Calculated properties

orthorhombic Na₃In₃P₂ (Pmmm, No. 47) was studied in PW91, where its average DOS within approximately ±0.2 eV of the Fermi level equals 0.473 states/eV per atom.

Within DFT (LDA), Ti2PtCu (P4mm) is found to have an average DOS within approximately ±0.2 eV of the Fermi level of 0.626 states/eV per atom and an avg. Fermi velocity vF of 3.511 10⁵ m/s.

Within TPSS, orthorhombic ZrNiH₂ (Cmmm, No. 65) is found to have an average DOS within approximately ±0.2 eV of the Fermi level of 0.444 states/eV per atom.

Within SCAN, Ga3N2As (I-4m2) (-3% biaxial strain in the (100) plane) is found to have an average DOS within approximately ±0.2 eV of the Fermi level of 0.077 states/eV per atom.

beta-brass (CuZn) (Pm3̄m, No. 221) (-3.6% biaxial strain in the (110) plane) was studied in DFT-r2SCAN, where its average DOS within approximately ±0.2 eV of the Fermi level equals 0.228 states/eV per atom, its avg. Fermi velocity vF equals 13.75 10⁵ m/s, its strain energy equals 29.63 meV per atom and its direction-averaged in-plane stress σip (positive for tension) equals -11.95 GPa.

Within DFT-r2SCAN, monoclinic TiWNi₂Si₄ (P2/m, No. 10) (at 4 GPa) is found to have an average DOS within approximately ±0.2 eV of the Fermi level of 0.431 states/eV per atom.

Within r²SCAN+SOC, cubic NiAl (P2₁3, No. 198) (on the lattice of PtAl) is found to have an average DOS within approximately ±0.2 eV of the Fermi level of 0.354 states/eV per atom.

Within DFT (LDA), MnBi (P63/mmc) (at 4.5 GPa) is found to have an average DOS within approximately ±0.2 eV of the Fermi level of 1.351 states/eV per atom, an avg. Fermi velocity vF of 2.417 10⁵ m/s, a spin polarisation of the electronic states near the Fermi level of -54.47 % and a maximum spin magnetic moment on a single atom of 2.607 μB. Experiment gives MnBi (P63/mmc) at ambient pressure an ordered moment of 3.5 μB (single crystal, for Mn, 300 K, single-crystal neutron diffraction).

orthorhombic TaWN₂ (Imm2, No. 44) was studied in WC, where its average DOS within approximately ±0.2 eV of the Fermi level equals 0.347 states/eV per atom and its avg. Fermi velocity vF equals 5.472 10⁵ m/s.

Within r²SCAN+rVV10, tetragonal LuTiAl₂O₆ (P4/mmm, No. 123) is found to have an average DOS within approximately ±0.2 eV of the Fermi level of 0.252 states/eV per atom, a spin polarisation of the electronic states near the Fermi level of 100 % and a maximum spin magnetic moment on a single atom of 1.060 μB.

beta-Sn (I41/amd) (+1% biaxial strain in the (110) plane) was studied in r²SCAN+D3(BJ), where its average DOS within approximately ±0.2 eV of the Fermi level equals 0.442 states/eV per atom and its avg. Fermi velocity vF equals 13.33 10⁵ m/s.

Within r²SCAN+rVV10, L11 NiCu (at 4.5 GPa) (remark: doubtful) is found to have an average DOS within approximately ±0.2 eV of the Fermi level of 0.766 states/eV per atom.

orthorhombic CrCS (Pmn2₁, No. 31) (-0.5% uniaxial strain along [001]) was studied in DFT-r2SCAN, where its average DOS within approximately ±0.2 eV of the Fermi level equals 0.588 states/eV per atom.

L10 PtZn (-2% biaxial strain in the (001) plane) was studied in MS2, where its average DOS within approximately ±0.2 eV of the Fermi level equals 0.241 states/eV per atom and its avg. Fermi velocity vF equals 11.13 10⁵ m/s.

Within optB88-vdW, W3TaSi5 (Cm) is found to have an average DOS within approximately ±0.2 eV of the Fermi level of 0.374 states/eV per atom.

Within DFT-PBEsol, a two-dimensional crystal of NbO₂ (+1.6% uniaxial strain along a shortest lattice vector, other dimensions held) (remark: doubtful: the cells may differ in a second way, such as a distortion that only some of them made, so their differences needn't come from the stated change) is found to have an average DOS within approximately ±0.2 eV of the Fermi level of 0.667 states/eV per atom, a strain energy of 2.327 meV per atom and a 2D uniaxial stress σ (positive in tension) of 2.840 N/m.